r2SCAN meta-GGA gives Ni6CdZnB4 [No. 181] a magnetic moment per atom of 0.00 μB/atom. DD-r2SCANH with spin-orbit coupling gives ZnInAsTe [No. 31] a calculated energy gap of 1.17 eV. r2SCAN meta-GGA predicts that K3BiO3 [P213] has a mean specific surface energy of the Wulff polyhedron of 0.35 J m-2, an equilibrium morphology flatness of 1, an elongation of the equilibrium crystal habit of 1, a particle sphericity from the Wulff construction of 0.95 and a nanoparticle formation energy (size 5 nm) of -1.453 eV per atom. r2SCAN meta-GGA predicts that WB3(01-11) surface [No. 164] has a vacuum work function of 5.09 eV. r2SCAN+U+rVV10 gives Cu2O [Pn-3m] a magnetic moment per atom of 0.00 μB/atom. r2SCAN+rVV10 gives Al2SnS4 [No. 85] a calculated energy gap of 1.57 eV. HSE06+D3 gives MoAs2Se [No. 2] a volume per atom of 19.7 Å3/atom. r2SCAN meta-GGA predicts that Li5CuO4 [No. 12] has a self-trapping energy of the hole polaron of 0.23 eV and a hole polaron level depth (ε_pol − E_VBM) of 0.85 eV. r2SCAN meta-GGA predicts that Ni4Cu4Al [No. 139] has a shear modulus of 70 GPa and a Young's modulus E of 188 GPa. r2SCAN meta-GGA gives Mg4Co2TiO8 [No. 139] a largest site-resolved magnetic moment of 2.50 μB, a magnetization of 0.00 T and an energy by which FM order is favored over the best competing order of -130 meV per magnetic atom. Measurements on AgBiS2 (P-3m1) find a volume of 22.79 Å³/atom (diffraction). r2SCAN meta-GGA predicts that AgBiS2 [No. 156] has a volume per atom of 24.6 Å3/atom. r2SCAN meta-GGA gives KCuZnTe2 [I-4m2] a magnetic moment per atom of 0.00 μB/atom. a fit to the RPA's screening (on r2SCAN's bands) gives MgZn2Te3 [No. 119] a range-separation parameter μ of 1.14 Å⁻¹. HSE06 hybrid DFT predicts that GeSi4H2 [No. 164] has a calculated smallest direct band-gap energy E_g,dir of 1.79 eV and a calculated band gap including spin-orbit coupling of 1.30 eV. DFT (PBEsol) predicts that VPt4 [No. 87] has a magnetic moment per atom of 0.00 μB/atom. HSEsol predicts that Cs16Ag7Bi8GaBr48 [No. 148] has a magnetic moment per atom of 0.00 μB/atom.